When half-Heusler ZrRhBi is calculated with PBEsol, fully quasi-harmonic, the mean linear thermal expansion at 300 K in the full quasi-harmonic approximation by PBEsol is 8.1 10⁻⁶/K.

We ran r2SCAN meta-GGA on AgFeS2 (space group I-42d) and found that its largest atomic moment is 3.39 μB, its magnetisation is 0.00 T and its lead of parallel spins over the best other order is -484 meV per magnetic atom.

When Ti5Al2C2N (space group #166) is calculated with anisotropic Eliashberg theory in PBEsol, the superconducting temperature by anisotropic Eliashberg theory is 0.0 K.

We ran r2SCAN, from the Fermi surface on CaCu4Zn (space group P-6m2) and found that its mean plasma frequency is 6.58 eV.

We ran r2SCAN meta-GGA on TcIr2 (space group P2/m) and found that its formation energy is -0.19 eV/atom.

We ran r2SCAN meta-GGA on CsNbB2O6 (space group #31) and found that its volume is 14.8 Å³/atom. As measured, it has a volume of 14.58 Å³/atom (diffraction).

When LiGaO2 (lithium gallium oxide) (space group #122) is calculated with HSE06 hybrid DFT, the calculated least direct gap is 5.08 eV, the density is 4.19 g/cm³ and the energy above competing phases is 18 meV/atom. Experiment gives LiGaO2 (Pna21) a band gap of 5.2 eV. Experiment gives LiGaO2 (orthorhombic, class 2mm, Pna21) a density of 4.19 g/cm³.

When MgNiIn2 (space group #63) is calculated with r2SCAN meta-GGA, the formation energy is -0.18 eV/atom.

When Mg2TiS4 (space group #65) is calculated with HSE06 hybrid DFT, the volume is 19.3 Å³/atom.

When Ca3Al2Si4 (space group #189) is calculated with r2SCAN meta-GGA, the density is 2.45 g/cm³, the energy above competing phases is 56 meV/atom, the cohesive energy is 3.98 eV/atom and the states at Fermi level is 0.41 per eV per atom.

We ran r2SCAN+rVV10 on RbCrSe (space group #129) and found that its density is 4.60 g/cm³, its energy above competing phases is 190 meV/atom and its cohesive energy is 3.15 eV/atom.

When NaSnF3 (sodium trifluorostannate) (space group #161) is calculated with DFT (PBEsol), the formation energy is -2.44 eV/atom.